Simulation summary

We ran hybrid DFT (HSE06) on Mn4NiC2As [P-6m2] (remark: doubtful) and found that its lowest optical phonon at the zone centre (negative if imaginary) is 65.47 cm⁻¹.
We ran DFT (LDA) on Ga2AlPTe3 [Cm] (remark: doubtful: it includes the strain energy of another functional's geometry) and found that its energy of formation is -0.30 eV/atom.
When CmO2 [Fm-3m] is calculated with HSE03 (remark: doubtful), the computed band gap is 0.00 eV.
We ran DFT (PBEsol) on Sc4Ir3 [R-3m] (-1% uniaxial strain along [11-20]) and found that its volume is 18.1 Å³/atom.
When C5H8NO3PSe [P21/c] is calculated with rVV10 (remark: doubtful), the hole mass (harmonic mean over directions) is 6.133 m_e.
We ran DFT (PBEsol) on KCNO [Pbcm] and found that its lowest optical phonon at the zone centre (negative if imaginary) is 82.62 cm⁻¹, its mean electronic relative permittivity is 2.390 and its long-wavelength refractive index (mean over directions) is 1.546.
We ran WC on O3-NaCoO2 (ε_[1-100] = -0.5%, uniaxial) and found that its volume is 9.4 Å³/atom.
We ran MS0 on IrGa2O6 (iridium gallium oxide) [Pnnm] (ε_[100] = +2%, uniaxial) and found that its density of states within about 0.4 eV of the Fermi level is 0.466 states/eV per atom.
When Hf4Ni4BiSb3 (hafnium nickel bismuth antimonide) [Fmm2] is calculated with r2SCAN+D3(BJ), the density of states within about 0.4 eV of the Fermi level is 0.542 states/eV per atom.
When TiPtSi [Pnma] is calculated with DFT (r2SCAN), the shear modulus (Hill average) is 104.6 GPa, the Young's modulus (Hill average) is 268.1 GPa, the Poisson's ratio (Hill average) is 0.281, the longitudinal speed of sound in a polycrystal is 5.818 km/s, the transverse speed of sound in a polycrystal is 3.210 km/s and the elastic Debye temperature is 434.0 K.
We ran rev-vdW-DF2 on ordered GaTe0.5Se0.5 [P3m1] (P3m1 ordered phase, 33% dissimilar pairs) and found that its volume is 27.8 Å³/atom.
When Ga5C3N [P63mc] is calculated with PET-MAD-S 1.6+D3(BJ) (machine-learned potential), the energy of formation is 0.18 eV/atom.
We ran hybrid DFT (HSE06) on Cs2BaCdAs2 [I4mm] and found that its energy relative to the P-4m2 order is 9.557 meV/atom.
When Ag2SnS2Te [Cmc21] (+0.5% uniaxial strain along [100]) is calculated with hybrid DFT (HSE06), the lattice constant a is 12.57 Å, the lattice constant b is 7.414 Å, the lattice constant c is 7.102 Å, the density is 5.280 g/cm³, the mean distance to the nearest neighbour is 2.509 Å and the shortest distance from S to its first shell of neighbours is 2.379 Å.
We ran DFT (r2SCAN) on chalcopyrite MgGeAs2 and found that its mean electron mass is 0.10 m_e.
When intermetallic HfPdAu6 [C2] is calculated with MACE-MPA-0 (machine-learned potential), the volume is 17.8 Å³/atom.
We ran SevenNet-l3i5 (machine-learned potential) on ordered Sn2PbS1.5Te1.5 [P2/m] (remark: without LO-TO splitting) and found that its top optical phonon is 220 cm-1.
When Ba3CdO4 [Amm2] (on the lattice of Ba3PbO4) is calculated with DFT (PBEsol), the onset of strong absorption (10 per μm) is 2.358 eV, the reflectance at 589 nm is 17.99 %, the refractive index at 589 nm is 2.409, the extinction coefficient at 589 nm is 0.359, the refractive index at 193 nm is 2.122 and the extinction coefficient at 193 nm is 0.863.
When CaIn2Sb (calcium indium antimonide) [P4/mmm] (under an applied pressure of 1.5 GPa) is calculated with DFT (PBEsol), the volume is 25.0 Å³/atom.
We ran SevenNet-l3i5 (machine-learned potential) on IrRhSi2 (iridium rhodium silicide) [P21/m] (biaxially strained by -0.5% in the (010) plane) and found that its volume is 14.2 Å³/atom.
We ran PBE0 on B5AlN4P2 [R3] (biaxially strained by +0.5% in the (0001) plane) and found that its computed band gap is 4.06 eV.
We ran WC on intermetallic PtCuAl3 [I4mm] and found that its density of states within about 0.2 eV of the Fermi level is 0.252 states/eV per atom.
We ran DFT (PBEsol) on Li2CaMgBr6 (lithium calcium magnesium bromide) [R3] and found that its volume is 25.3 Å³/atom.
We ran DFT (LDA) on MnNiSeS3 [Cm] and found that its density of states within about 0.2 eV of the Fermi level is 0.495 states/eV per atom, its spin polarisation near the Fermi level is -22.96 % and its largest spin moment on one atom is 2.468 μB.
We ran hybrid DFT (HSE06) on NaScSSe [R3m] (with the lattice vectors of NaYSSe) and found that its computed smallest direct gap is 3.300 eV.
When BaPbSnO4 (barium lead tin oxide) [Cmc21] is calculated with DFT (PBEsol), the energy of formation is -1.93 eV/atom.
We ran DFT (r2SCAN) on intermetallic YAg2Ga2 [I4/mmm] and found that its elastic constant C33 is 128.5 GPa, its elastic constant C44 is 37.02 GPa, its Poisson's ratio (Hill average) is 0.349, its longitudinal speed of sound in a polycrystal is 4.187 km/s, its transverse speed of sound in a polycrystal is 2.014 km/s and its elastic Debye temperature is 250.3 K.
We ran MACE-MPA-0 (machine-learned potential) on VPt3 [Pm-3m] and found that its longitudinal speed of sound in a polycrystal is 4.850 km/s, its transverse speed of sound in a polycrystal is 2.579 km/s and its elastic Debye temperature is 347.0 K.
We ran DFT (PBEsol) on Ti3Mo2Al [P4/mmm] (at 12 GPa) and found that its density of states within about 0.2 eV of the Fermi level is 0.988 states/eV per atom.
We ran PBEsol+DMFT on CsRbMnF5 [Pmmm] and found that its largest lasting moment of a d shell in the paramagnet is 3.919 μB and its largest instantaneous moment of a d shell is 3.969 μB.
We ran PET-OMat-S (machine-learned potential) on intermetallic Al4MnCu [P4/mmm] and found that its volume is 13.7 Å³/atom.
When brannerite-type ZnV2O6 [C2/m] (biaxially strained by -3% in the (010) plane) is calculated with r2SCAN0, the computed smallest direct gap is 4.554 eV. Measurements on unstrained ZnV2O6 (C2/m) find a smallest direct gap of 2.6 eV (powder, diffuse reflectance).